Simulation summary

| Formula | Symmetry | Case | Method | Remark | Result | measured |
|---|---|---|---|---|---|---|
| orthorhombic PbFe2O4 | Ama2, #40 | - | DFT (PBEsol) | not the ground state | mass per unit volume 5.891 g/cc; mean distance to the closest neighbouring atom 1.938 Å; lattice parameter a 8.582 Å; b lattice parameter 9.383 Å; lattice parameter c 5.362 Å; mean distance d_avg of the 4 nearest atoms from the Fe site 1.884 Å | - |
| orthorhombic SnMoO4 | Cmmm, #65 | biaxially strained by +1.5% in the (001) plane | MACE-MPA-0 (machine-learned potential) | - | E_strain 3.747 meV atom⁻¹; ⟨σ∥⟩ (tension positive) 3.147 GPa | - |
| rhombohedral Hf3V2N5 | R-3m, #166 | +1% strain applied along the [0001] axis | DFT (PBE) | - | E_strain 1.127 meV atom⁻¹; uniaxial normal stress (compression negative) 2.734 GPa | - |
| tetragonal InAlP2 | P-4m2, #115 | -0.5% strain applied along the [001] axis | DFT (PBEsol) | without LO-TO splitting | ω_max(Γ) 414 cm-1 | - |
| orthorhombic ScBN2 | Amm2, #38 | - | rev-vdW-DF2 | - | density of states within about 0.4 eV of the Fermi energy 0.041 states/eV per atom | - |
| orthorhombic Ag3CuAl8 | C222, #21 | biaxially strained by -0.8% in the (001) plane | DFT (PBE) | - | ⟨σ∥⟩ (tension positive) -1.134 GPa | - |
| orthorhombic YAlN2 | Ima2, #46 | - | mBJ | - | hole effective mass mh* harmonically averaged over directions 2.485 m₀ | - |
| cubic Cd2AgIn | F-43m, #216 | - | DFT (PBEsol) | - | density of states within about 0.2 eV of the Fermi energy 0.370 states/eV per atom; mean Fermi velocity ⟨vF⟩ 12.79 10⁵ m/s | - |
| cubic IrCu3 | Fm-3m, #225 | - | DFT (PBE) | - | calculated energy band gap 0.00 eV | - |
| rhombohedral Pt4GeSi3 | R3m, #160 | - | DFT (PBEsol) | - | mean atomic volume 15.1 A^3/atom | - |
| WC-type NbN | P-6m2 | - | DFT (PBE) | without LO-TO splitting | ω_max(Γ) 516 cm-1 | - |
| monoclinic Co2AgCu2 | C2/m, #12 | -2% strain applied along the [001] axis | DFT (PBEsol) | - | lattice parameter a 7.926 Å; b lattice parameter 3.588 Å; lattice parameter c 5.726 Å; mass per unit volume 9.699 g/cc; mean distance to the closest neighbouring atom 2.508 Å; shortest Co–X distance (X in the first shell) 2.477 Å | - |
| tetragonal GeSn2 | I-4m2, #119 | - | DFT (PBEsol) | - | formation enthalpy 0.03 eV per atom | - |
| cubic NiSi2 | Fm-3m, #225 | +3.6% shear, axes [001] and [110] | DFT-LDA | - | density of states within about 0.2 eV of the Fermi energy 0.299 states/eV per atom; mean Fermi velocity ⟨vF⟩ 6.483 10⁵ m/s | - |
| cubic Al4SbAs3 | P-43m, #215 | - | PET-OMat-S (machine-learned potential) | - | modulus of rigidity (Hill average) 35.72 GPa; polycrystalline Young's modulus (Hill) 89.86 GPa; elastic stiffness constant C11 94.57 GPa; elastic stiffness constant C12 45.53 GPa; elastic stiffness constant C44 45.96 GPa; Voigt-Reuss-Hill Poisson ratio ν_VRH 0.258 | - |
| monoclinic Ga2AlAs3 | Cm, #8 | Cm-ordered, unlike-pair fraction 44% | SevenNet-0 (machine-learned potential) | - | energy relative to the Cm ordering with 50% unlike pairs 0.834 meV atom⁻¹ | - |
| rhombohedral LiBiCl6 | R-3, #148 | +2% strain applied along the [0001] axis | HSE06+D3(BJ) | - | calculated energy band gap 1.82 eV | - |
| PbO | - | sheet, +2% biaxial strain in its plane | GLLB-SC | - | calculated minimum direct band gap 4.821 eV | - |
| trigonal AuInS2 | P3m1, #156 | - | PBE+D3(BJ) | - | density of states within about 0.2 eV of the Fermi energy 0.176 states/eV per atom; mean Fermi velocity ⟨vF⟩ 3.643 10⁵ m/s | - |
| In2GaSb2As | Imm2 | - | r2SCAN meta-GGA | - | lowest optical-branch frequency at the BZ center (negative for an imaginary mode) 40.31 cm-1 | - |
| rhombohedral Ba2SrTeO6 | R-3, #148 | - | GW (G₀W₀@PBE) | - | calculated minimum direct band gap 5.768 eV | - |
| tetragonal YV4Al8 | I4/mmm, #139 | - | DFT (PBE) | - | magnetic moment per atom 0.00 Bohr magnetons per atom | - |
| WTe2 | - | sheet, +1% biaxial strain in its plane | DFT (PBE) | - | calculated minimum direct band gap 1.117 eV | - |
| trigonal GeSi5C6 | P31m, #157 | - | DFT (PBEsol) | - | formation enthalpy -0.13 eV per atom | - |
| orthorhombic SrAg2 | Imma, #74 | biaxially strained by +1% in the (001) plane | SevenNet-l3i5 (machine-learned potential) | - | E_strain 0.785 meV atom⁻¹; ⟨σ∥⟩ (tension positive) 0.463 GPa | - |
| Ca2Ta2O7 | Fd-3m | - | HSEsol | - | calculated minimum direct band gap 3.633 eV | - |
| monoclinic HfSnO4 | P21/m, #11 | - | DFT (PBE) | doubtful | hole effective mass mh* harmonically averaged over directions 2.251 m₀ | - |
| triclinic CuMnO2 | P-1, #2 | +3% [001] uniaxial strain, lateral dimensions fixed | DFT (PBE) | doubtful | me* 1.00 m₀ | - |
| trigonal Al4Se3S | P3m1, #156 | - | MACE-MPA-0+D3(BJ) (machine-learned potential) | - | mean atomic volume 24.0 A^3/atom | - |
| B-Ta2O5 | - | biaxially strained by -1.2% in the (001) plane | HSE06@PBE | - | calculated minimum direct band gap 5.315 eV | unstrained Ta2O5 (Amm2): band gap 4.0 eV (powder, diffuse reflectance) |
| cubic K2TlIn | F-43m, #216 | - | PET-MAD-S 1.6 (machine-learned potential) | - | mean atomic volume 32.3 A^3/atom | - |
| orthorhombic Ba2SrSn3O9 | Cmmm, #65 | - | DFT (PBEsol) | - | formation enthalpy -2.33 eV per atom | - |